Calculated properties

RPBE gives orthorhombic AuGe4 in Ccce, #68 (compare: elements) a volume in RPBE of 20.20 Å³ per atom and a formation energy in RPBE of 0.168 eV per atom.
RPBE predicts that MgHfPd in P4/nmm (compare: mixture) has a volume in RPBE of 19.41 Å³ per atom and a formation energy in RPBE of -0.522 eV per atom.
RPBE gives orthorhombic scandium digermanide in Cmcm, #63 (compare: mixture) a volume in RPBE of 19.16 Å³ per atom and a formation energy in RPBE of -0.525 eV per atom.
RPBE gives Hf2TiO6 in P42/mnm (compare: mixture) a volume in RPBE of 12.36 Å³ per atom and a formation energy in RPBE of -3.103 eV per atom.
RPBE gives monoclinic Na3BP2 in P2_1/c, #14 (compare: mixture) a volume in RPBE of 24.45 Å³ per atom and a formation energy in RPBE of -0.371 eV per atom. Measurements on it find a volume of 23.12 Å³/atom (diffraction).
RPBE predicts that AlB2-type manganese diboride (compare: mixture) has a volume in RPBE of 7.86 Å³ per atom, a formation energy in RPBE of -0.310 eV per atom and a largest moment on an atom in RPBE of 2.37 μB. Experimentally, MnB2 (P6/mmm) has a volume of 7.92 Å³/atom (diffraction) and a formation enthalpy of -94.1 kJ/mol (hexagonal, 298.15 K).
RPBE predicts that tetragonal SrCu2O2 in I4_1/amd, #141 (compare: mixture) has a volume in RPBE of 15.85 Å³ per atom and a formation energy in RPBE of -1.271 eV per atom.
RPBE predicts that orthorhombic V3PN in Cmcm, #63 (compare: mixture) has a volume in RPBE of 11.36 Å³ per atom and a formation energy in RPBE of -0.861 eV per atom.